Calculated properties

| Crystal | Symmetry | Case | Functional | Remark | Result | expt. |
|---|---|---|---|---|---|---|
| monoclinic zinc metasilicate (ZnSiO$_3$) | Cm, no. 8 | +2% (001) biaxial strain | PBEsol | - | longest Zn bond length in the first coordination shell 2.121 Å; perpendicular strain ε$_⊥$ along the (001) normal -1.112 % | - |
| cubic Zn$_6$SnO$_8$ | Fm-3m, no. 225 | - | SevenNet-l3i5 (machine-learned potential) | - | atomic volume 11.2 Å³ per atom | - |
| orthorhombic Rb$_4$Mn$_3$CuF$_{12}$ | Amm2, no. 38 | - | r2SCAN | - | largest single-site spin moment (m$_{max}$) 4.610 μ_B | - |
| hexagonal AgBeSb | P6$_3$mc, no. 186 | - | PET-MAD-S 1.6 (machine-learned potential) | - | VRH shear modulus G 17.82 GPa; aggregate Young's modulus Y (VRH) 48.30 GPa; elastic stiffness c11 92.28 GPa; elastic stiffness c12 67.88 GPa; elastic stiffness c13 23.78 GPa; elastic stiffness c33 92.26 GPa | - |
| β-NiZn | Pm-3m, no. 221 | - | PBE | - | calculated density 8.561 g/cm³; avg. NN distance r$_{NN}$ 2.500 Å; lattice parameter a 2.887 Å; mean bond length between the Ni site and its 8 nearest neighbours 2.500 Å | a = 2.908 Å (β, B2) |
| cubic CuGa$_4$ | Im-3m, no. 229 | - | LDA | - | computed E$_{gap}$ 0.00 eV | - |
| wurtzite indium antimonide | - | input geometry: Cmc2_1, No. 36 | PBEsol | - | atomic volume 34.7 Å³ per atom | InSb (F-43m): volume = 33.98 Å³/atom (diffraction) |
| ScGeSbTe4 | R3m | -1% biaxial strain in the (0001) plane | rVV10 | - | E(ε) − E(0) 1.379 meV per atom; avg. in-plane stress (+ = tension) -0.707 GPa | - |
| In2GeSiO7 | Cm | +2% biaxial strain in the (001) plane | HSE06@PBE | - | computed E$_{gap}$ 4.13 eV | - |
| MgPb2Se2Te | Imm2 | - | PBEsol | - | longest Pb bond length in the first coordination shell 3.247 Å | - |
| trigonal MgZn$_3$SeTe$_3$ | P3m1, no. 156 | P = 3 GPa | PET-OMat-S (machine-learned potential) | - | atomic volume 27.4 Å³ per atom | - |
| Hf2TaNb2C5 | C2/m | - | vdW-DF-cx | doubtful: it includes the strain energy of another functional's geometry | ΔE$_f$ -0.87 eV atom⁻¹ | - |
| tetragonal K$_3$TaO$_8$ | I-42m, no. 121 | - | PBE | - | computed E$_{gap}$ 3.25 eV | - |
| monoclinic Al$_6$PAs$_5$ | Pm, no. 6 | - | PET-OMat-S (machine-learned potential) | - | atomic volume 23.1 Å³ per atom | - |
| NiMo | Pm-3m | - | vdW-DF-cx | without LO-TO splitting | highest optical phonon frequency at Γ 69 1/cm | - |
| Sn2PI | Pmc21 | -0.75% biaxial strain in the (100) plane | rev-vdW-DF2 | - | longest Sn bond length in the first coordination shell 2.678 Å; perpendicular strain ε$_⊥$ along the (100) normal 0.581 % | - |
| cubic PdAu | Pm-3m, no. 221 | - | WC | - | atomic volume 15.9 Å³ per atom | - |
| tetragonal Ti$_2$CN | P4/mmm, no. 123 | - | rev-vdW-DF2 | - | computed E$_{gap}$ 0.00 eV | - |
| tetragonal KMn$_2$Nb$_3$O$_{10}$ | P4/mmm, no. 123 | - | r2SCAN | - | magnetic moment 0.62 μB/atom | - |
| MoS2 | - | sheet | HSE06+SOC | - | ionization potential (IP) 6.29 eV | - |
| orthorhombic TaZr$_3$Si$_3$Ge | Pmm2, no. 25 | - | PBEsol | - | density of states within about 0.2 eV of the Fermi energy 0.494 states/eV per atom | - |
| orthorhombic TeSeMoO$_9$ | Amm2, no. 38 | - | PBE | - | calculated density 4.613 g/cm³; avg. NN distance r$_{NN}$ 1.860 Å; lattice parameter a 3.794 Å; lattice constant b 5.322 Å; c 15.92 Å; mean bond length between the Se site and its 4 nearest neighbours 1.813 Å | - |
| PbCdSSe | R3m | - | HSE06@PBE | - | computed minimum direct band gap 2.095 eV | - |
| fluorite-type CoSi2 | Fm-3m | - | GFN1-xTB (tight binding) | without LO-TO splitting | highest optical phonon frequency at Γ 336 1/cm | - |